[r2SCAN meta-GGA] Li2NdTl in Fm-3m: cell volume per atom = 21.2 Å^3/atom
[r2SCAN+rVV10] LiClO4·H2O in P1: cell volume per atom = 13.3 Å^3/atom
[r2SCAN fit to orders] ZnMn2F6 in C2/m, transition: Curie: TC^MFA (total-energy mapping) = 71 K, Weiss constant from a fit to ordered spin states = -66 K, magnon bandwidth W from a fit to the energies of magnetic configurations = 12 meV, spin-wave stiffness D from energy mapping = 23 meV Å²
[r2SCAN+rVV10] lanthanum tantalum oxynitride in I212121: E_form = -2.29 eV per atom
[HSE06 with spin-orbit coupling] Sr2HfS4 in I4/mmm: difference between the direct and fundamental band gaps (HSE06+SOC) = 0.26 eV, decrease in the HSE06 bandgap on including SOC = 0.00 eV
[r2SCAN+rVV10] B7Se2 in C2: calculated smallest valence-to-conduction band separation at the same k-point = 1.88 eV
[optB86b-vdW] BiGaO3 in Cm: mass density = 8.25 g/cm^3, formation energy with respect to competing phases = 9 meV/atom
[r2SCAN+rVV10] Tl2Ag2SiS4 in C2/c: cell volume per atom = 23.4 Å^3/atom
[r2SCAN with independent particles and HSE06's gap, at long wavelengths] barium pentafluoroaluminate in P212121, gap: HSE06, wavelength: 589, thickness: 500: zero-frequency IPA refractive index n(0) = 1.47, zero-frequency birefringence at the independent-particle level = 0.009
[r2SCAN meta-GGA] Rb2Sn(BO3)2 in R-3m: magnetic moment per atom = 0.00 μB/atom
[r2SCAN meta-GGA] LiAlSi2O6 in C2: cell volume per atom = 12.7 Å^3/atom [experiment: LiAlSi2O6 (C2/c): volume = 9.73 Å³/atom (297 K, diffraction)]
[r2SCAN meta-GGA] MgTiMo2O6 in Imm2: calculated band gap = 0.40 eV